Calculations on manganese aluminum boride MAB phase (120° spin spiral) with LDA (remark: doubtful) yield a volume of 8.6 Å³ per atom. Experimentally, Mn2AlB2 (Cmmm) has a volume of 9.35 Å³/atom (diffraction).

With PBEsol, we obtain for Mg3PdAu5Zn3 (Imm2) (+1.5% uniaxial strain along [100]) a volume of 15.9 Å³ per atom.

Calculations on Mo15Ru (Pm-3m) with SG4 yield a volume of 15.2 Å³ per atom.

Calculations on C$_{6}$H$_{16}$B$_{2}$Cl$_{4}$N$_{2}$ (No. 2) with rVV10 yield a volume of 9.7 Å³ per atom.